DFT results

Sr2MnWO6 (P21/c), +0.8% biaxial strain in the (100) plane; HSE06 (remark: not the ground state); a 5.655 Å; length of lattice vector b 5.737 Å; cell length c 9.881 Å; mass per unit volume 6.495 g/cm³; average nearest-neighbor distance ⟨dNN⟩ 2.063 Å; shortest center-to-vertex distance in the W coordination polyhedron 1.916 Å; vs lab value: Sr2MnWO6 (P21/c): a = 5.68, b = 5.672 Å (295 K, neutron powder diffraction, on the paper's own axes); unstrained Sr2MnWO6 (cubic, (NH4)3FeF6 type, Fm-3m): density = 6.59 g/cm³ (calculated from lattice constant)
orthorhombic NiPt2 (No. 65); PET-OMat-S (machine-learned potential); ΔHf -0.07 eV per atom
trigonal Sb3Ga3N5As (No. 156), at 1 gigapascals; HSE06+D3(BJ); calculated electronic band gap 0.00 eV
Sr2AgAl (P21/m); BEEF-vdW; average volume per atom 33.6 A^3/atom
Pb5CdSn2Se8 (Cm); N12; calculated electronic band gap 0.43 eV
tetragonal Cs2MnBr4 (No. 139); r²SCAN (remark: not the ground state); ΔHf -1.84 eV per atom
monoclinic Mn2Fe3Co2 (No. 8), shear strain of +3.6% between the [010] and [001] directions; r²SCAN (remark: doubtful); strain energy 4.065 meV/atom; shear component of the stress tensor 2.934 GPa
cubic KNbSe3 (No. 221); SCAN; calculated electronic band gap 0.00 eV
PuGe2 (C2/c), +2.25% uniaxial strain along [001]; PBEsol; cell length c 8.508 Å
V5CoGe2 (P-4m2); PBEsol; average volume per atom 12.6 A^3/atom
tetragonal NbRu4Al3 (No. 141); HSE06 (remark: doubtful: it includes the strain energy of another functional's geometry); ΔHf -0.89 eV per atom
rhombohedral Sc3Ga3WO12 (No. 146), in the Sc3In3WO12 lattice; MN12-SX; calculated electronic band gap 4.91 eV